compound & space group & case & theory & remark & result & experiment \\
\hline
WS2 & - & sheet & HSE06 hybrid DFT & - & theoretical smallest direct gap 2.470 eV & - \\
CoFe & Amm2 & -1.5% uniaxial strain along [001] & EAM (force field) & - & volume 11.3 Å³/atom & unstrained CoFe (Pm-3m): volume = 11.66 Å³/atom (diffraction) \\
AlInZn3O6 & R3m & (0001) in-plane biaxial strain of -1% & GGA-PBEsol & - & lattice constant a 3.221 Å; lattice constant c 41.73 Å; density 5.767 g/cm³; mean distance to the nearest neighbour 1.950 Å; shortest distance from Zn to its first shell of neighbours 1.957 Å; longest distance from Zn to its first shell of neighbours 1.976 Å & - \\
Al2GaN3 & Cm & - & B3LYP & - & theoretical band gap 4.98 eV & Al2GaN3 (alloy, P63mc): band gap = 4.87 eV (film, optical transmittance and reflectance) \\
zeta-Fe2N-type tungsten hemicarbide & - & +1.6% axial strain in the [001] direction & GGA-PBE & - & density of states within about 0.4 eV of the Fermi level 0.473 states/eV per atom & - \\
WCu2S2Se2 & P2 & +4.5% axial strain in the [010] direction & rev-vdW-DF2 & - & lattice constant a 5.302 Å; lattice constant b 5.693 Å; lattice constant c 5.432 Å; density 5.398 g/cm³; mean distance to the nearest neighbour 2.307 Å; shortest distance from Cu to its first shell of neighbours 2.302 Å & - \\
HgCdSTe & P3m1 & - & GGA-PBEsol & - & density 6.638 g/cm³; mean distance to the nearest neighbour 2.600 Å; lattice constant a 4.368 Å; lattice constant c 7.157 Å; mean distance from the Cd site to its first shell of neighbours 2.509 Å & - \\
ordered WS0.25Se1.5Te0.25 & Cm & (100) in-plane biaxial strain of -1.5% & rev-vdW-DF2 & doubtful & mean electron mass 0.45 m_e & - \\
Ga3InN3As & Cm & - & GFN1-xTB (tight binding) & - & bulk modulus 79 GPa & - \\
zirconium orthogermanate (ZrGeO4) & Cmmm & - & PBE+U & - & theoretical band gap 1.32 eV & - \\
magnesium tin nitride (MgSnN2) & R3m & 5 GPa & PET-OMAD-S (machine-learned potential) & - & volume 13.5 Å³/atom & - \\
β′-AgZn & Pm-3m & - & GGA-PBE & - & lattice constant a 3.183 Å; density 8.924 g/cm³; mean distance to the nearest neighbour 2.756 Å & a = 3.156 Å (CsCl type) \\